| Compound | Symmetry | System | Method | Remark | Result | experiment |
|---|---|---|---|---|---|---|
| TiO₂-B | - | +1% uniaxial strain along [010] | Buckingham (force field) | - | cell volume per atom 12.0 Å³ per atom | unstrained TiO2 (P42/mnm): volume 10.40 Å³/atom (diffraction) |
| hexagonal cadmium zinc silicide (CdZnSi) | #187 | - | PBE | - | heat of formation 0.28 eV/atom | - |
| FeCoSeTe | - | freestanding sheet | revPBE | doubtful | density of states within about 0.2 eV of the Fermi energy 0.492 states/eV per atom | - |
| hexagonal Rh-Co-Ag compound RhCo₄Ag | #174 | +1.5% biaxial strain in the (10-10) plane | RPBE | - | cell volume per atom 13.4 Å³ per atom | - |
| trigonal Pb₂ZnSeTe₂ | #156 | at 3 GPa | PBEsol+D3 | - | cell volume per atom 25.8 Å³ per atom | - |
| monoclinic Sr₂CaTeO₆ | #12 | - | PET-OMat-S (machine-learned potential) | - | cell volume per atom 14.4 Å³ per atom | Sr2CaTeO6 (P21/c): volume 13.91 Å³/atom (diffraction) |
| orthorhombic zirconium titanium silicide (ZrTi₃Si₄) | #47 | +2% uniaxial strain along [100] | WC | - | density of states within about 0.2 eV of the Fermi energy 0.566 states/eV per atom | - |
| trigonal Hg₂AsBr | #156 | on the lattice of Hg2AsCl | PBEsol | - | density of states within about 0.2 eV of the Fermi energy 0.260 states/eV per atom; avg. Fermi velocity vF 7.041 10⁵ m/s | - |
| tetragonal Mn-Fe-Co-Ni compound MnFeCoNi₅ | #123 | on the lattice of MnFePtNi5 | PBEsol | - | maximum local spin moment 3.081 μB | - |
| trigonal GaInNSb | #156 | at 0.5 GPa | LDA | - | density of states within about 0.4 eV of the Fermi energy 0.282 states/eV per atom | - |
| orthorhombic tin oxide (SnO) | #36 | at 0.5 GPa | PET-OMat-S+D3(BJ) (machine-learned potential) | - | cell volume per atom 16.7 Å³ per atom | SnO (Cmc21) at ambient pressure: volume 19.88 Å³/atom (diffraction) |
| Ga4Al4N7As | Pm | +0.8% uniaxial strain along [100] | PBE | - | density of states within about 0.4 eV of the Fermi energy 0.054 states/eV per atom; energy relative to the unstrained structure 0.532 meV atom⁻¹; uniaxial stress σ (positive in tension) 1.841 GPa | - |
| hexagonal SiC | #194 | - | rev-vdW-DF2 | - | cell volume per atom 14.5 Å³ per atom | SiC (R3m): volume 10.33 Å³/atom (diffraction) |
| ScYN2 | C2/m | - | PET-OMAD-S (machine-learned potential) | - | softest optical mode frequency at q = 0 (negative if unstable) 151.6 cm⁻¹ | - |
| monoclinic cobalt platinum iridium silicide (CoPtIr₂Si₄) | #6 | - | PBE | - | cell volume per atom 14.1 Å³ per atom | - |
| PtNi5Ge2Si4 | Pm | +3% biaxial strain in the (010) plane, other dimensions held | PBEsol | - | density of states within about 0.4 eV of the Fermi energy 0.311 states/eV per atom; avg. in-plane stress (+ = tension) 10.14 GPa | - |